Simulation summary

Q: What does hybrid DFT (HSE06) give for Na(O2)2 (C2/m)?
A: The ΔE_f is -0.39 eV per atom.

Q: What does hybrid DFT (HSE06) give for Rb3AlP2 (Ibam)?
A: The computed energy band gap is 1.20 eV.

Task: estimate the hybrid DFT (HSE06) result for RbMg(CO3)F (P-6c2).
Answer: magnetic moment per atom 0.00 μ_B/atom

Q: What does DFT (r2SCAN) give for Hf2MnIn (Fm-3m)?
A: The ΔE_f is -0.02 eV per atom.

Task: estimate the r2SCAN+U result for Rb13Fe4O17 (P1) (remark: the magnetic order is undecided).
Answer: site magnetic moment (max.) 2.35 μB, saturation magnetic polarisation J_s 0.18 T and energy by which FM order is favored over the best competing order 0.0 meV per magnetic atom

Q: What does DFT (r2SCAN) give for CrNiP4 (P2_12_12)?
A: The site magnetic moment (max.) is 2.40 μB, the saturation magnetic polarisation J_s is 0.33 T, the magnitude of the spin polarization at the Fermi level is 13 % and the energy by which FM order is favored over the best competing order is 27 meV per magnetic atom.

Task: estimate the DFT (PBE) result for cesium sodium iron chloride double perovskite (Fm-3m).
Answer: volume per atom 29.2 Å^3/atom
Experiment gives it a volume of 27.64 Å³/atom (300 K, diffraction).

Task: estimate the BEEF-vdW result for Mg3SiS4Br2 (P2_1) (compare: mixture).
Answer: DFT formation energy E_form (BEEF-vdW) -1.256 eV per atom, formation energy uncertainty from the BEEF-vdW ensemble 0.155 eV per atom, spread in the energy relative to the mixture of competing phases 11 meV per atom and ensemble fraction with E < E(competing-phase mixture) 0.0 %

Q: What does PBE0 give for BaZn(CO3)2 (R-3)?
A: The volume per atom is 12.6 Å^3/atom.

Q: What does DFT (PBE) give for KNaMgTe2 (P-1)?
A: The G is 6 GPa and the tensile modulus is 17 GPa.

Task: estimate the DFT (r2SCAN) result for Lu2H2TeSe (Pmc2_1).
Answer: magnetic moment per atom 0.00 μ_B/atom

Q: What does hybrid DFT (HSE06) give for Ba2ZnF6 (Fm-3m)?
A: The computed energy band gap is 7.49 eV.

Task: estimate the DFT (r2SCAN) result for NaLa2RuO6 (P2_1/c).
Answer: computed energy band gap 1.44 eV

Q: What does DFT (PBE) give for La3Mg (Pm-3m)?
A: The G is 19 GPa and the tensile modulus is 46 GPa.

Task: estimate the DFT (r2SCAN) result for UB2C (Pmma).
Answer: volume per atom 11.1 Å^3/atom

Q: What does hybrid DFT (HSE06) give for hexagonal perovskite rubidium magnesium hydride?
A: The computed energy band gap is 3.69 eV.

Q: What does r2SCAN+U+rVV10 give for Tl3CrCl5 (P4bm)?
A: The density is 5.50 g/cm3 and the ΔE vs. competing phases is 34 meV per atom.

Q: What does DFT (r2SCAN) give for Cs4Pd3Pt2 (P63/mmc)?
A: The site magnetic moment (max.) is 0.34 μB, the saturation magnetic polarisation J_s is 0.07 T, the magnitude of the spin polarization at the Fermi level is 94 % and the energy by which FM order is favored over the best competing order is 1 meV per magnetic atom.

Task: estimate the DFT (r2SCAN) result for K3NiSbO5 (C2/m) (remark: the magnetic order is undecided).
Answer: magnetic moment per atom 0.20 μ_B/atom

Q: What does r2SCAN+rVV10 give for Li2PdF6 (Pnnm)?
A: The magnetic moment per atom is 0.00 μ_B/atom.

Task: estimate the DFT (r2SCAN) result for manganese(IV) oxide (P2_1/c).
Answer: maximal altermagnetic spin-splitting energy 0.29 eV, average altermagnetic spin splitting 0.048 eV and energy gain of the most stable altermagnetic configuration over the lowest non-altermagnetic one 6.9 meV per magnetic atom

Task: estimate the DFT (r2SCAN) result for Nb2VGeB4 (P-6m2).
Answer: magnetic moment per atom 0.00 μ_B/atom

Q: What does r2SCANh give for VTcF6 (R-3)?
A: The volume per atom is 13.5 Å^3/atom.

Task: estimate the hybrid DFT (HSE06) result for BeGeS3 (P2_1).
Answer: computed energy band gap 3.25 eV